Computed values

SOGGA predicts that CuRhW2 (I4/mmm) has a volume of 14.0 Å³ per atom. AM05 predicts that ZrSiC2 (P3m1) (+1.2% biaxial strain in the (0001) plane) has a volume of 13.3 Å³ per atom. PBEsol predicts that AuPt2Mg3 (P4/mmm) (-1.5% biaxial strain in the (110) plane) (remark: without LO-TO splitting) has a top optical phonon of 328 cm⁻¹. SevenNet-0 (machine-learned potential) gives RuCaSr2Se6 (I4/m) an energy of formation of -1.18 eV per atom. HISS predicts that AlPd2Pt (Fmmm) has a volume of 14.5 Å³ per atom. MACE-MPA-0 (machine-learned potential) predicts that Cd3HgS2Se2 (Pmm2) has an energy of formation of -0.52 eV per atom. AM05 gives RbInS2 (R-3m) a volume of 25.4 Å³ per atom. In the lab, RbInS2 (C2/c) shows a volume of 29.33 Å³/atom (diffraction). PBEsol gives NiCuV6 (Pm-3) an energy of formation of -0.07 eV per atom.